We ran PET-MAD-S 1.6 (machine-learned potential) on Pb<sub>4</sub>MgSe<sub>3</sub>S<sub>2</sub> (space group P1) and found that its bulk modulus is 44 GPa.

When Cl on the S site (Cl<sub>S</sub>) (site 5 of 8) in TaNb<sub>2</sub>WS<sub>8</sub> (space group R3m) (substituted fraction x = 1/24) is calculated with HSEsol, the density of states within about 0.4 eV of the Fermi level is 0.420 states/eV per atom.

We ran r2SCAN+SOC on the (11-20) surface of CsIF6 (space group R-3) (8.1 Å film) and found that its ionization potential is 7.7 eV.

When Y on the Sc site (Y<sub>Sc</sub>) (site 2 of 2) in Sc<sub>2</sub>BiSbTe<sub>6</sub> (space group P1) (substituted fraction x = 1/6) is calculated with HSE06+D3(BJ) (remark: doubtful: it includes the strain energy of another functional's geometry), the substitution energy is -0.5 eV.

When a (001) film of ZrNb<sub>2</sub>Mo<sub>2</sub> (thickness ≈ 9 Å, indices referred to the ordered cell, W substituted for the outermost Mo) is calculated with v2-sregTM, the density of states within about 0.2 eV of the Fermi level is 1.141 states/eV per atom.

We ran r2SCAN on Pb on the Sn site (Pb<sub>Sn</sub>) in Ba<sub>3</sub>MnSn<sub>2</sub>O<sub>9</sub> (space group P-3m1) (substituted fraction x = 1/4) and found that its net spin moment of the cell is 6.001 μB and its largest spin moment on one atom is 2.800 μB.

We ran SOGGA11 on UPdSb2 (space group P4/nmm) and found that its density of states within about 0.4 eV of the Fermi level is 1.707 states/eV per atom and its largest spin moment on one atom is 1.725 μB.

When Hf substituting for Mg in wurtzite MgTe (space group P63mc) (1 in 18) is calculated with HSE06, the substitution energy is 2.9 eV.

When Zr<sub>2</sub>N<sub>2</sub>Te (space group P6<sub>3</sub>/mmc) is calculated with PBEsol, the volume is 16 Å³ per atom.

When a neutral C interstitial defect (C<sub>i</sub>) in Rh<sub>3</sub>IrGe<sub>4</sub> (space group Pm) (32 atoms per supercell) is calculated with vdW-DF-cx, the density of states within about 0.4 eV of the Fermi level is 0.302 states/eV per atom.

We ran HSE06 on Ta on the Sn site (Ta<sub>Sn</sub>) in Hf<sub>2</sub>SnGeO<sub>8</sub> (space group Pm) (substituted fraction x = 1/4) and found that its theoretical widest gap near the Fermi level is 3.427 eV, its theoretical gap between filled and empty levels is 0.717 eV, its net spin moment of the cell is 1 μB and its largest spin moment on one atom is 0.445 μB.

When Rb<sub>2</sub>AgAsS<sub>4</sub> (space group P-1) is calculated with TASK, the theoretical widest gap near the Fermi level is 2.521 eV and the theoretical gap between filled and empty levels is 2.521 eV.

We ran r2SCAN+rVV10 on Ni on the C site (Ni<sub>C</sub>) in monoclinic silver(I) carbonate (substituted fraction x = 1/6) (remark: doubtful: the moment doesn't fit the electron count, so bands are partly filled on this k-mesh) and found that its theoretical widest gap near the Fermi level is 0.515 eV and its theoretical gap between filled and empty levels is 0.000 eV. Measurements on undoped Ag2CO3 (monoclinic, P21/m) find a band gap of 2.5 eV.

We ran r2SCAN on the (100) surface of uranium borocarbide (space group Cmcm) (film 3.6 angstroms in thickness) and found that its work function is 3.1 eV.

When a sheet of InSiS<sub>3</sub> is calculated with HSE06, the electron affinity is 4.0 eV.

We ran HSE06 on Al on the Ge site (Al<sub>Ge</sub>) in a sheet of germanium monoselenide (doped with 6.25% aluminum) and found that its theoretical widest gap near the Fermi level is 1.780 eV, its theoretical gap between filled and empty levels is 1.780 eV, its net spin moment of the cell is 1 μB and its largest spin moment on one atom is 0.174 μB.

We ran rev-vdW-DF2 on a sheet of ordered MoSe<sub>0.5</sub>Te<sub>1.5</sub> (space group C2/m) (1 monolayer) and found that its energy of formation is -0.3 eV per atom.

We ran SCAN+rVV10 on In substituting for Si in A15 Mo3Si (space group Pm-3n) (1 in 8) and found that its density of states within about 0.4 eV of the Fermi level is 0.466 states/eV per atom.

We ran HSE06 on the (010) surface of In<sub>2</sub>AlN<sub>2</sub>P (space group Imm2) (film 5.0 angstroms in thickness) (remark: doubtful) and found that its work function is 4.0 eV.

When Hf<sub>2</sub>Pt<sub>2</sub>InSb (space group I-42d) is calculated with PBEsol (remark: doubtful), the mean electron mass is 0.74 electron masses.

We ran PET-MAD-S 1.6 (machine-learned potential) on Br on the S site (Br<sub>S</sub>) (next to 1 Ag and 3 Ni) in Ni<sub>6</sub>AgS<sub>8</sub> (space group R-3) (substituted fraction x = 1/16) and found that its substitution energy is 0.2 eV.

When VMoCu<sub>10</sub> (space group C2/m) is calculated with MACE-MPA-0 (machine-learned potential), the volume is 13 Å³ per atom.

We ran HSEsol on the (110) surface of Rh<sub>4</sub>CoNi<sub>5</sub> (space group C2/m) (film 10.5 angstroms in thickness) (remark: doubtful: the run may have ended in a false, metastable or unconverged electronic or spin state) and found that its work function is 4.3 eV.

When a sheet of nickel perrhenate (space group P-3m1) (2-layer slab) is calculated with HSE06, the ionization potential is 9.5 eV.

When the (100) surface of Rh<sub>2</sub>ZnIn<sub>2</sub> (space group P4/mbm) (film 6.5 angstroms in thickness) is calculated with HSE06 (remark: doubtful: it includes the strain energy of another functional's geometry), the surface energy is 1.8 J/m².

When ordered GaSe<sub>0.75</sub>S<sub>0.25</sub> (space group C2/m) is calculated with LDA (remark: doubtful: it includes the strain energy of another functional's geometry), the energy of formation is -0.6 eV per atom.

When Zn on the Ag site (Zn<sub>Ag</sub>) in La<sub>2</sub>Ag<sub>2</sub>O<sub>5</sub> (space group C2/m) (substituted fraction x = 1/8) is calculated with PBEsol, the density of states within about 0.4 eV of the Fermi level is 0.192 states/eV per atom.

When Tl substituting for Rb in RbCu2VS4 (space group Ama2) (1 in 4) is calculated with r2SCAN+SOC, the theoretical widest gap near the Fermi level is 1.232 eV and the theoretical gap between filled and empty levels is 1.232 eV. As measured, undoped RbCu2VS4 (Ama2) has a band gap of 1.45 eV (optical measurement).

When PdTl<sub>2</sub>F<sub>5</sub> (space group P4/mmm) is calculated with SCAN+rVV10 (remark: doubtful: the k-mesh, or the interpolation on it, may be too coarse), the density of states within about 0.4 eV of the Fermi level is 0.096 states/eV per atom.

We ran LDA on V4CuAgGa2 (space group Pm) (remark: doubtful: it includes the strain energy of another functional's geometry) and found that its energy of formation is 0.0 eV per atom.

We ran r2SCAN on Ba<sub>3</sub>TaNbCrO<sub>9</sub> (space group P3m1) and found that its energy of formation is -3.1 eV per atom.

We ran HSE06 on the (010) surface of HgZn3SSe3 (space group Cm) (10.0 Å film) and found that its mean distance to the nearest neighbour is 2.400 Å, its distance between the film's outermost nuclei is 8.767 Å and its shortest distance between two atoms is 2.272 Å.